As measured, NiTa2O6 (P42/mnm) has a volume of 11.33 Å³/atom (diffraction). Within PET-OMat-S (machine-learned potential), NiTa2O6 (nickel tantalate) (C2/m) is found to have a mean atomic volume of 13 Å³/atom.
LuScS2O6ClF (Pm) was studied in hybrid DFT (HSE06) (remark: doubtful: it includes the strain energy of another functional's geometry), where its mixing energy relative to Sc2S2O6ClF and Lu2S2O6ClF in the Pm structure equals 1.583 meV atom⁻¹.
Within PET-OMat-S (machine-learned potential), BeCd4Se3Te2 (Imm2) (at 1 GPa) (remark: without LO-TO splitting) is found to have a highest phonon wavenumber at q = 0 (without LO–TO splitting) of 435 cm-1.
La2YTl3Se6 (C2/m) was studied in MS-B86bl (remark: doubtful: it includes the strain energy of another functional's geometry), where its enthalpy of formation equals -1.4 eV per atom.
Within PET-OMAD-S (machine-learned potential), Pt2AuCu (P4mm) is found to have a c44 of 57.91 GPa, a ν_VRH of 0.377, a longitudinal wave velocity of the polycrystalline aggregate of 3.884 km s⁻¹, a transverse acoustic velocity v_T in polycrystalline form of 1.727 km s⁻¹ and a Debye temperature from elastic constants of 237.6 K.
Within SG4, TlGa4AlP6 (P3m1) (remark: doubtful: it includes the strain energy of another functional's geometry) is found to have an enthalpy of formation of -0.3 eV per atom.
Within DFT (PBEsol), PtNi3 (R-3m) (+1.5% shear strain between [1-100] and [0001]) is found to have a calculated bandgap energy of 0.0 eV.
Cs2AgNbSe4 (Fddd) was studied in N12, where its enthalpy of formation equals -0.9 eV per atom.
InGe2NbO8 (I-4m2) was studied in hybrid DFT (HSE06), where its calculated bandgap energy equals 4.7 eV.
Hf2InN (R-3m) was studied in HSE12s (remark: without LO-TO splitting), where its highest phonon wavenumber at q = 0 (without LO–TO splitting) equals 545 cm-1.
Within DFT (r2SCAN), La2Ru3Mn (R-3m) is found to have a net magnetization of 0.5 Bohr magnetons per atom.
Within mBJ, H4PbNCl3 (R3) (at 12 GPa) is found to have a calculated bandgap energy of 4.4 eV.
Experiment gives ZnTiO3 (R-3) a formation enthalpy of -309.1 kcal/mol (298 K). Within SevenNet-l3i5 (machine-learned potential), LiNbO3-type ZnTiO3 (R3c) is found to have an enthalpy of formation of -2.4 eV per atom.
NbNi2Al (P63/mmc) was studied in OFR2, where its electronic density of states near the Fermi level (within about 0.2 eV) equals 0.595 states/eV per atom.
Within DFT (r2SCAN), Sc2YN3 (Pmmn) is found to have a calculated bandgap energy of 0.4 eV.
Within DFT (LDA), MgRuO4 (Pnc2) (+1.6% biaxial strain in the (001) plane) is found to have an electronic density of states near the Fermi level (within about 0.4 eV) of 0.605 states/eV per atom, an energy relative to the unstrained structure of 3.582 meV atom⁻¹ and an average in-plane normal stress (+ tensile, − compressive) of 3.925 GPa.
When MgZnO2 (alloy, P63mc) is measured, the band gap is 4.5 eV (film). Within ωB97X, MgZnO2 (R3m) (at 6 GPa) is found to have a calculated smallest valence-to-conduction band gap at the same k-point of 8.547 eV.
Within DFT (r2SCAN), Li7P (Fm-3m) is found to have a crystal density of 0.999 g/cm³, a ⟨d_NN⟩ of 2.859 Å, an a-axis lattice constant of 8.088 Å and a mean Li-site bond distance (CN = 12) of 2.859 Å.
Measurements on ZnSe (zinc blende, F-43m) find a highest zone-centre phonon of 205 cm⁻¹ (powder, 300 K, Raman scattering). Within DFT (PBEsol), ZnSe (zinc(II) selenide) (R3m) (remark: without LO-TO splitting) is found to have a highest phonon wavenumber at q = 0 (without LO–TO splitting) of 227 cm-1.
Within hybrid DFT (HSE06), SrRuCoAs2 (I-4m2) (remark: without LO-TO splitting) is found to have a highest phonon wavenumber at q = 0 (without LO–TO splitting) of 313 cm-1.
Within HSEsol, Y6Al2N (Fm-3m) is found to have a calculated bandgap energy of 0.0 eV.
Within OFR2, LaTi2Al4 (I4/mmm) is found to have an electronic density of states near the Fermi level (within about 0.2 eV) of 1.082 states/eV per atom.
CaMn2NP (Cmcm) was studied in DFT (PBEsol), where its a-axis lattice constant equals 3.561 Å, its lattice constant b equals 10.29 Å, its cell parameter along the c axis equals 6.743 Å, its crystal density equals 5.242 g/cm³, its ⟨d_NN⟩ equals 2.017 Å and its average distance between P and its 6 nearest neighbours equals 2.307 Å.
Within rSCAN, CuGaSn (F-43m) is found to have a mean atomic volume of 19 Å³/atom.
Within DFT (PBEsol), Sc3IrGa5 (P-62m) is found to have a frequency of the lowest Γ-point optical mode (negative values denote imaginary frequencies) of 102.3 cm-1, a phonon-limited basal-plane resistivity at room temperature of 27.93 μΩ cm, a phonon-limited electrical resistivity ρ_c at room temperature of 24.65 μΩ cm, a dimensionless electron–phonon coupling λ_el-ph of 0.217 and a conduction-electron mean free path at room temperature of 9.398 nm.
HfTaCSb (P-6m2) was studied in r2SCAN-L, where its enthalpy of formation equals -0.6 eV per atom.
Within PET-OMat-S (machine-learned potential), MoAl3 (P4/mmm) is found to have an enthalpy of formation of 0.0 eV per atom.
Within DFT (PBEsol), Be2C3 (Pnnm) (+3.6% uniaxial strain along [010]) is found to have a calculated bandgap energy of 0.8 eV.
Within DFT (r2SCAN), Sc4HfRu (P4/mmm) is found to have a ρ(300 K) of 92 μΩ cm.
Within DFT (PBEsol), ScAlN2 (P4/mmm) (+1.2% biaxial strain in the (001) plane) is found to have an energy relative to the unstrained structure of 3.804 meV atom⁻¹ and an average in-plane normal stress (+ tensile, − compressive) of 5.152 GPa.
Sn3Si5Ge8 (R3m) was studied in PET-OMAD-S (machine-learned potential), where its bulk modulus B equals 63 GPa.
Ni5AuSn6 (R-3) (-1.5% biaxial strain in the (0001) plane) was studied in hybrid DFT (HSE06), where its electronic density of states near the Fermi level (within about 0.4 eV) equals 0.364 states/eV per atom, its energy relative to the unstrained structure equals 3.731 meV atom⁻¹ and its average in-plane normal stress (+ tensile, − compressive) equals -1.888 GPa.